DFT results

| Crystal | Space group | Case | Method | Remark | Result | measured |
|---|---|---|---|---|---|---|
| kieserite-type FeSO₄·H₂O | - | - | vdW-DF2 | - | isotropic shear modulus 23.2 GPa; effective isotropic Young modulus Y 60.1 GPa; isotropic Poisson's ratio 0.292; elastic stiffness constant C11 107 GPa; elastic stiffness constant C12 53.4 GPa; elastic stiffness constant C13 29.4 GPa | - |
| filled skutterudite Os₄EuSb₁₂ | - | - | PBE+D3 | - | spin contribution to the Eu magnetic moment 6.79 Bohr magnetons; spin contribution to the Os magnetic moment 0.07 Bohr magnetons | - |
| zincblende gallium monophosphide | F-43m | - | HSEsol | - | εs 10.9 | static permittivity = 11.11 (cubic) |
| Dy₂Ba₃P₄S₁₆ | Pbcn | - | HSEsol | - | atomic volume 24.3 Å³ per atom | volume = 24.72 Å³/atom (293 K, diffraction) |
| tetragonal tin(II) oxide | - | - | optB86b-vdW | - | ΔHf -1.41 eV per atom | formation enthalpy = -285.8 kJ/mol (298 K) |
| ZrSeS | P3m1 | lattice parameters and atomic positions from r2SCAN+rVV10 | G0W0 from r2SCAN | - | theoretical minimum vertical gap between the valence and conduction bands 2.28 eV | - |
| HgCs₂Se₂ | Pbam | - | PBE | - | lattice parameter along the a axis 8.454 angstrom; lattice parameter b 10.617 angstrom; cell length c 4.867 angstrom | a = 8.185, b = 10.33, c = 4.711 Å (100 K, diffraction, on the paper's own axes) |
| Sr2ZnSn2OS6 | P-421m | on the r2SCAN structure | B3LYP | - | theoretical VBM–CBM gap 3.40 eV | band gap = 3.52 eV (tetragonal) |
| In₂BP₃O₁₂ | P6₃/m | based on the r2SCAN crystal structure | QSGW | - | theoretical minimum vertical gap between the valence and conduction bands 9.04 eV | - |
| brunogeierite (iron(II) orthogermanate) | - | using the r2SCAN+U-optimized structure | r2SCAN+U with independent particles and HSE06's gap, where absorption reaches 1 per μm | - | theoretical optical energy gap 3.26 eV | optical gap = 2.3 eV (spinel, single crystal, approximate, optical absorption edge) |
| Cu₂Y | Imma | - | rev-vdW-DF2 | - | atomic volume 17.7 Å³ per atom | volume = 18.07 Å³/atom (diffraction) |
| InPS₄ | I-4 | - | vdW-DF-cx | - | lattice parameter along the a axis 5.623 angstrom; cell length c 9.020 angstrom | a = 5.6 Å (tetragonal) |
| GdK₃F₆ | P2₁/c | - | revPBE+D3 | the highest polar mode's | zone-centre transverse optical phonon frequency 356 cm⁻¹ | - |
| tetragonal barium tungsten oxide | - | - | r2SCAN | of the electrons alone, at long wavelengths | optical anisotropy Δn 0.000367 | - |
| chalcopyrite zinc germanium diarsenide | I-42d | - | BLYP | - | atomic volume 25.0 Å³ per atom | volume = 22.40 Å³/atom (diffraction) |
| arcanite (dipotassium sulfate) | - | - | HSE06+D3 | - | theoretical minimum vertical gap between the valence and conduction bands 7.56 eV | - |
| titanite-type CaSi2O5 | C2/c | - | vdW-DF3-opt2 | - | theoretical VBM–CBM gap 4.99 eV | - |
| tetragonal perovskite barium metatitanate | - | - | vdW-DF-cx | - | atomic volume 12.7 Å³ per atom | volume = 12.86 Å³/atom (diffraction) |
| KPb₂Cl₅ (potassium lead chloride) | P2₁/c | - | HSE06 | it relaxed far from the starting structure | theoretical minimum vertical gap between the valence and conduction bands 4.78 eV | band gap = 4.79 eV (monoclinic) |
| Al₂Co₃Si₃O₁₂ | Ia-3d | - | PBE+D3 | D3 may have made this false | ΔHf -2.20 eV per atom | - |
| alpha-AlLiSi₂O₆ | - | - | optB88-vdW | - | elastic stiffness constant C33 266 GPa; elastic stiffness constant C44 97.0 GPa; elastic stiffness constant C66 76.9 GPa | - |
| half-Heusler titanium cobalt antimonide | F-43m | - | HSE06 | - | isotropic shear modulus 87.6 GPa; effective isotropic Young modulus Y 223 GPa; isotropic Poisson's ratio 0.273; elastic stiffness constant C11 305 GPa; elastic stiffness constant C12 93.2 GPa; elastic stiffness constant C13 93.2 GPa | Young's modulus = 196 GPa (half-Heusler, polycrystal, spark plasma sintered, PEM) |
| SmAlO₃ (samarium monoaluminate) | Pnma | - | RPBE | - | lattice parameter along the a axis 5.418 angstrom; lattice parameter b 7.608 angstrom; cell length c 5.356 angstrom | a = 5.29, b = 7.474, c = 5.291 Å (diffraction, on the paper's own axes) |
| Ir₃La | R-3m | - | BEEF-vdW | - | magnetization M 0.00 μB/atom | - |